Computed values

Task: estimate the GFN1-xTB (tight binding) result for GaB5N3As3 (P-6m2) (remark: doubtful: it relaxed to a cell whose proportions differ from the given one's by over 8%; without LO-TO splitting).
Answer: maximum zone-center phonon frequency (no LO-TO splitting) 1137 cm-1

Task: estimate the PET-MAD-S 1.6 (machine-learned potential) result for 2H-gallium antimonide (applied [1-100]–[11-20] shear of +3.38%) (remark: without LO-TO splitting).
Answer: maximum zone-center phonon frequency (no LO-TO splitting) 222 cm-1
Experimentally, GaSb (F-43m) has a highest zone-centre phonon of 226 cm⁻¹ (by Raman scattering, on a bulk sample).

Q: What does PET-OMat-S (machine-learned potential) give for wurtzite InN (P63mc) (remark: without LO-TO splitting)?
A: The maximum zone-center phonon frequency (no LO-TO splitting) is 538 cm-1.
Experimentally, InN (F-43m) has a highest zone-centre phonon of 457 cm⁻¹ (film, Raman scattering).

Task: estimate the GGA-PBE result for trigonal ordered In0.5Ga0.5As (P3m1) (remark: without LO-TO splitting).
Answer: maximum zone-center phonon frequency (no LO-TO splitting) 244 cm-1